Computed values

Sr₃Ga₂O₆ in R3̄c | hybrid DFT (HSE06) | volume per atom: 15.7 Å³/atom
Ga2S2Te in R-3m, -1% biaxial strain in the (0001) plane | DFT (LDA) | volume per atom: 20.3 Å³/atom
MnPd3 in P63/mmc | DFT (PBEsol) | volume per atom: 14.4 Å³/atom [measured: MnPd3 (I4/mmm): volume 14.83 Å³/atom (diffraction)]
chalcopyrite AgAlSe₂, -0.8% [110] uniaxial strain | hybrid DFT (HSE06) | volume per atom: 24.7 Å³/atom [measured: unstrained AgAlSe2 (I-42d): volume 23.83 Å³/atom (diffraction)]
Ir₃CuN in Pm3̄m | DFT (LDA) | volume per atom: 12.5 Å³/atom
CIF₃ in Cmc2₁ | HSE06+D3 | volume per atom: 21.5 Å³/atom
C10H6Br2N4 in P-1 | BEEF-vdW | volume per atom: 13.7 Å³/atom
PtCo5Al6 in Cmmm | BEEF-vdW | volume per atom: 12.2 Å³/atom